Li₃NbS₄ in P4̄3m / HSE06@PBE / computed smallest direct gap: 4.343 eV
SnGe₂Si₃N₈ in Pm, -1% uniaxial deformation along [010] / PBE / computed smallest direct gap: 2.326 eV
BAl3As4 in Amm2, +3% biaxial strain in the (100) plane / PET-OMat-S+D3(BJ) (machine-learned potential) / energy relative to the unstrained cell: 19.94 meV/atom / mean in-plane stress, positive in tension: 5.015 GPa
BiInO₃ (bismuth indate) in R32, +1.5% shear, axes [11̄00] and [112̄0] / PBEsol / energy relative to the unstrained cell: 0.497 meV/atom / shear stress: 0.730 GPa
ScInN₂ in R3̄m, (112̄0) biaxial strain, ε = +2% / PBEsol / strain normal to the (11-20) plane: -1.033 %
Na₂SnPbI₆ in P4/mmm, pressurized to 1.5 GPa / PBEsol / volume: 44 Å³ per atom
Bi2RuTiO6 in R3 / PBEsol / volume: 12 Å³ per atom
In2AlP2Sb in Imm2 / PBEsol (remark: without LO-TO splitting) / top optical phonon: 367 cm⁻¹
trigonal selenium, (112̄0) biaxial strain, ε = +1.2% / PET-OMAD-S+D3(BJ) (machine-learned potential) / volume: 23 Å³ per atom [experiment: unstrained Se (P3221): volume 27.10 Å³/atom (diffraction)]
MgAg2In in Fm-3m, -1.5% uniaxial strain along [111] / PBE+D3 (remark: doubtful: the k-mesh, or the interpolation on it, may be too coarse) / density of states within about 0.2 eV of the Fermi level: 0.206 states/eV per atom / mean Fermi velocity: 14.37 10⁵ m/s
MgCuO2 in Cm / PBE / net moment: 0.2 μB per atom
hcp titanium / PBE / density of states within about 0.2 eV of the Fermi level: 1.094 states/eV per atom
In₃CuSn in Cm / PBE / lattice constant a: 5.911 Å / lattice constant b: 3.444 Å / lattice constant c: 12.04 Å / density: 7.228 g/cm³ / mean distance to the nearest neighbour: 2.974 Å / β of the conventional cell: 99.11 °
Pb₂SSe, 2D sheet, ε = +4% along the shortest lattice translation, zero transverse strain / vdW-DF-cx (remark: doubtful) / electron affinity: 3.4 eV
Nb2CoNiSi2 in R-3m / LDA (remark: doubtful: it includes the strain energy of another functional's geometry) / energy of formation: -0.2 eV per atom
Ti₂V₂S₇Se in Pm / PBE+D3(BJ) / mean distance from the Ti site to its 6 nearest neighbours: 2.433 Å
InAlNSb in P4̄m2 / r2SCAN / volume: 20 Å³ per atom
InSi₂SbO₈ in I4̄m2 / PBEsol / hole mass (harmonic mean over directions): 2.439 m_e
TiReS₂Se₂ in P6̄m2, pressurized to 6 GPa / PBE+D3(BJ) / net moment: 0.0 μB per atom
SiO₂ (silica) in P6₂22 / PBE / computed smallest direct gap: 5.750 eV [experiment: SiO2 (P42/mnm): optical gap 8.75 eV (single crystal, 290 K, optical absorption threshold)]
BaCaSn₂O₆ in P4/mmm, (001) biaxial strain, ε = -1.6% / LDA (remark: doubtful) / energy relative to the unstrained cell: 8.755 meV/atom
YSc3InN5 in Cm / PET-OMAD-S+D3(BJ) (machine-learned potential) / energy of formation: -1.7 eV per atom
Mg₂Mn₂N in P4/mmm, +1.5% uniaxial deformation along [100] / PET-OMat-S (machine-learned potential) (remark: not the ground state) / volume: 14 Å³ per atom
NbCrN₂ in P4/mmm, -1.5% uniaxial deformation along [100] / PET-OMat-S (machine-learned potential) / volume: 10 Å³ per atom
Ga₂Te₂ClI, 2D sheet, +0.75% in-plane biaxial strain / rSCAN (remark: doubtful) / ionization potential: 6.4 eV
HfVN₂ in P6̄m2 / SevenNet-l3i5 (machine-learned potential) / elastic constant C44: 102.2 GPa / Poisson's ratio (Hill average): 0.311 / longitudinal speed of sound in a polycrystal: 6.479 km/s / transverse speed of sound in a polycrystal: 3.390 km/s / elastic Debye temperature: 519.0 K
InBN₂ in Cm, pressurized to 12 GPa / LDA / density of states within about 0.4 eV of the Fermi level: 0.086 states/eV per atom
LuOs3B2 in P6/mmm, +1.6% biaxial strain in the (10-10) plane, other dimensions held / r²SCAN+SOC / density of states within about 0.2 eV of the Fermi level: 0.538 states/eV per atom
InAlBi2 in P3m1 / PET-OMAD-S (machine-learned potential) / energy of formation: 0.1 eV per atom
Ba₂SrO₃ in P3̄m1 / HSE06@PBE / computed smallest direct gap: 3.981 eV
bismuth-IV in Cmce, (100) biaxial strain, ε = +1.5% / PBEsol / lattice constant a: 11.05 Å / lattice constant b: 6.713 Å / lattice constant c: 6.721 Å / density: 11.14 g/cm³ / mean distance to the nearest neighbour: 3.311 Å / shortest distance from Bi to its first shell of neighbours: 3.257 Å [experiment: Bi (Cmce): a = 4.53, c = 4.87 Å (film, 1 layer, 295 K, STM, on the paper's own axes); unstrained Bi (A7, R-3m): density 9.8 g/cm³ (293 K)]
HfGe₂ (hafnium digermanide) in Cmcm, (001) biaxial strain, ε = -1% / r2SCAN / volume: 17 Å³ per atom [experiment: unstrained HfGe2 (Cmcm): volume 18.03 Å³/atom (diffraction)]